First-principles data

With r2SCAN, we obtain for c-boron nitride a calculated smallest direct gap of 9.559 eV. In the lab, BN (hexagonal (layered), P63/mmc) shows a smallest direct gap of 6.42 eV (film, 300 K, photocurrent excitation spectroscopy).
With HSE06@PBE, we obtain for monoclinic Cd₂ZnS₃ (space group No. 5) (+2% biaxial strain in (001), no Poisson relaxation) a calculated smallest direct gap of 2.198 eV.
With PBE, we obtain for Ca2TiGeN4 (space group I-4) (-2% biaxial strain in the (001) plane) a calculated smallest direct gap of 2.745 eV.
Calculations on tetragonal BST50 (space group No. 123) with PBEsol yield a calculated smallest direct gap of 1.975 eV. Experiment gives BaSrTi2O6 (alloy, Pm-3m) a smallest direct gap of 3.96 eV (film, optical transmittance).